MoFeCa2O6 (P-1, no. 2) by r2SCAN+U -> net magnetic moment μ 0.40 Bohr magnetons per atom; vs measured: MoFeCa2O6 (monoclinic double perovskite, P21/c): saturation moment per atom = 0.37 μB (ceramic, SQUID magnetometry)
Sc2Zn2O5 (C2/c, no. 15) by r²SCAN -> net magnetic moment μ 0.00 Bohr magnetons per atom
Sc6Si (Cmcm, no. 63) by r²SCAN -> net magnetic moment μ 0.00 Bohr magnetons per atom
Ir2CrO7 (P4/nmm, no. 129) by r2SCAN+rVV10 (remark: the magnetic order is undecided) -> net magnetic moment μ 0.00 Bohr magnetons per atom
FeInIrS5 (C2/m) by r2SCAN+rVV10 (remark: the magnetic order is undecided) -> net magnetic moment μ 0.04 Bohr magnetons per atom
Cr3Ni2Te6 (P-31m, no. 162) by r2SCANh (remark: the magnetic order is undecided) -> net magnetic moment μ 0.00 Bohr magnetons per atom
Sc2SrO2 (P4/mmm, no. 123) by r²SCAN -> net magnetic moment μ 0.00 Bohr magnetons per atom
GaInSb4 (Cm, no. 8) by r2SCAN+rVV10 -> net magnetic moment μ 0.00 Bohr magnetons per atom